Calculated properties

Task: estimate the revTPSS result for A15 trichromium silicide.
Answer: volume 11.1 Å³/atom
Experimentally, Cr3Si (Pm-3n) has a volume of 11.81 Å³/atom (diffraction).

Task: estimate the PBEsol result for trigonal WMoInKO₈ in P3m1.
Answer: volume 17.9 Å³/atom

Task: estimate the HISS result for orthorhombic VTa₅ in Cmmm (+0.75% (010) biaxial strain).
Answer: volume 17.5 Å³/atom

Q: What does BEEF-vdW give for tetragonal AlPd₃Pt₄ in I4/mmm?
A: The volume is 15.5 Å³/atom.

Q: What does PBEsol give for tetragonal Bi₂InO₄Br in P4/mmm?
A: The volume is 16.6 Å³/atom.

Q: What does LDA give for tetragonal AuNb in P4/mmm?
A: The volume is 16.6 Å³/atom.

Q: What does r²SCAN+D4 give for hexagonal AlMgCu₆ in P6̄m2?
A: The volume is 12.3 Å³/atom.

Task: estimate the SevenNet-0 (machine-learned potential) result for NiPtF6 in R-3.
Answer: volume 12.9 Å³/atom
When it is measured, the volume is 12.00 Å³/atom (diffraction).

Task: estimate the PBEsol result for trigonal Ga₂AlAs₂Sb in P3m1.
Answer: volume 24.8 Å³/atom

Q: What does EAM (force field) give for tetragonal CuTa in P4/nmm (remark: doubtful: it relaxed to a cell whose proportions differ from the given one's by over 8%)?
A: The volume is 15.1 Å³/atom.

Task: estimate the PBEsol result for tetragonal ordered MgSi₀.₅Ge₀.₅As₂ in I4̄.
Answer: volume 24.0 Å³/atom

Task: estimate the r2SCAN result for tetragonal ordered Cd₀.₅Zn₀.₅SiSb₂ in I4̄.
Answer: volume 28.9 Å³/atom